First-principles data

We ran DFT (PBEsol) on Li₂RuGa₃ [R-3m, rhombohedral] and found that its density of states within about 0.4 eV of the Fermi level is 0.332 states/eV per atom and its highest zone-centre vibration of the computed cell is 355.3 cm⁻¹.

When HfGeO4 (I41/a) is measured, the bulk modulus is 242 GPa (high-pressure angle-dispersive powder X-ray diffraction). We ran SevenNet-0 (machine-learned potential) on HfGeO4 [Cmmm] and found that its bulk modulus is 206 GPa.

We ran r2SCAN meta-GGA on Zn₄Cu [I4/mmm, tetragonal] and found that its density is 8.041 g/cm³, its mean distance to the nearest neighbour is 2.628 Å, its lattice constant a is 2.695 Å, its lattice constant c is 18.49 Å and its mean distance from the Zn site to its 12 nearest neighbours is 2.681 Å.

When WMoRu₅Ir [Amm2, orthorhombic] is calculated with SevenNet-0 (machine-learned potential), the bulk modulus is 315 GPa.

When RbLiZnO2 [P3m1] is calculated with TM, the calculated smallest direct gap is 1.775 eV.

When Ga2Al2N3P [Cmm2] is calculated with r2SCAN meta-GGA, the volume is 13.0 Å³ per atom.

When MnReGa2Si2 [Imma] is calculated with DFT (PBEsol), the volume is 12.9 Å³ per atom.

We ran HSE06 hybrid DFT on CaPtP [I4₁md, tetragonal] and found that its density of states within about 0.2 eV of the Fermi level is 0.258 states/eV per atom, its shear modulus (Hill average) is 42.07 GPa, its Young's modulus (Hill average) is 111.6 GPa, its elastic constant C11 is 141.3 GPa, its elastic constant C12 is 67.57 GPa and its elastic constant C13 is 91.35 GPa.